Formula	Symmetry	Case	Theory	Remark	Result	measured
post-perovskite MgGeO3	Cmcm, No. 63	-0.5% equibiaxial strain in (001)	LAK	-	mean electron effective mass 0.31 m_e	-
NaMoGa2F6	Fm-3m	-	r²SCAN	-	net magnetic moment 0.30 μB/atom	-
orthorhombic Mn2CaO5	Pmmn, No. 59	-	PBEsol	not the ground state	net magnetic moment 0.75 μB/atom	-
tetragonal BiY2O2	I4/mmm, No. 139	-	PBEsol	-	bulk modulus 75 GPa	-
MoSn3S4Se4	Pm	-	rev-vdW-DF2	-	volume 24.2 Å³/atom	-
trigonal ScSb5Te9	P3m1, No. 156	-	HSEsol	-	theoretical band gap 0.53 eV	-
tetragonal SrTe3	P-42_1m, No. 113	-	vdW-DF3-opt2	-	shear modulus (Hill average) 20.93 GPa; Young's modulus (Hill average) 52.49 GPa; elastic constant C11 53.17 GPa; elastic constant C12 32.26 GPa; elastic constant C13 20.66 GPa	-
WAg5Zn4	P4/mmm	-	PET-OMat-S (machine-learned potential)	-	shear modulus (Hill average) 23.27 GPa; Young's modulus (Hill average) 64.71 GPa; elastic constant C11 185.8 GPa; elastic constant C12 45.17 GPa; elastic constant C13 82.42 GPa; elastic constant C33 109.0 GPa	-
tetragonal FeMnGe2	P4/mmm, No. 123	P4/mmm site ordering, fraction of unlike pairs = 33%	PBEsol	-	volume 11.8 Å³/atom	-
monoclinic GaIn3TeS3	Pm, No. 6	-1% equibiaxial strain in (001)	HSE06	-	theoretical band gap 1.66 eV	-
monoclinic Ag2Ba3P4	C2/m, No. 12	-	r²SCAN	without LO-TO splitting	highest zone-center phonon frequency 321 cm-1	-
tetragonal PbAlZn4Y4	P4/m, No. 83	-	r²SCAN	-	theoretical band gap 0.00 eV	-
HfMo8	I4/mmm	-	HSE06	-	density of states within about 0.2 eV of the Fermi level 0.373 states/eV per atom	-
rhombohedral Sn2Co3Sc2	R3m, No. 160	cell parameters taken from Ti2Co3Sn2	PBEsol	-	theoretical band gap 0.00 eV	-
orthorhombic RuHfGe	Pnma, No. 62	-1% equibiaxial strain in (100)	r²SCAN	-	longest distance from Ru to its first shell of neighbours 2.505 Å; strain normal to the (100) plane 0.851 %	-
Pt2Cu2Ga	R-3m	-	PBEsol	-	volume 13.7 Å³/atom	-
trigonal WHfSe4	P-3m1, No. 164	-	HSE06	-	theoretical band gap 0.00 eV	-
epsilon-Fe3N	-	all spins aligned parallel	PBEsol+SOC	-	largest spin moment on one atom 1.932 μB; largest orbital moment on one atom, in size 0.038 μB	Fe3N (P6322): ordered moment = 2.2 μB (powder, for Fe, 4.2 K, time-of-flight neutron diffraction)
orthorhombic TaLaN2O	Fmmm, No. 69	Fmmm symmetry prior to relaxation	r²SCAN	-	theoretical smallest direct gap 1.099 eV	TaLaN2O (alloy, Imma): band gap = 2.0 eV (optical measurement)
tetragonal CuPdCr2	P4/mmm, No. 123	-	PBEsol+DMFT	-	largest lasting moment of a d shell in the paramagnet 3.810 μB; largest instantaneous moment of a d shell 3.990 μB	-
Magnéli phase V9O17	-	(001) in-plane biaxial strain of +1.5%, no out-of-plane cell relaxation	r²SCAN-L	doubtful: the cells may differ in a second way, such as a distortion that only some of them made, so their differences needn't come from the stated change	density of states within about 0.4 eV of the Fermi level 0.468 states/eV per atom; largest spin moment on one atom 1.461 μB	-
cubic AlNiTa6	Pm-3, No. 200	-	MS-PBEl	doubtful: it includes the strain energy of another functional's geometry	formation energy -0.07 eV/atom	-
trigonal MgCd5Se4Te2	P3m1, No. 156	[11-20] axis strained uniaxially by -0.8%	r²SCAN	-	theoretical band gap 0.63 eV	-
tetragonal RhZrAs	P4/nmm, No. 129	-	HISS	-	density of states within about 0.2 eV of the Fermi level 0.564 states/eV per atom	-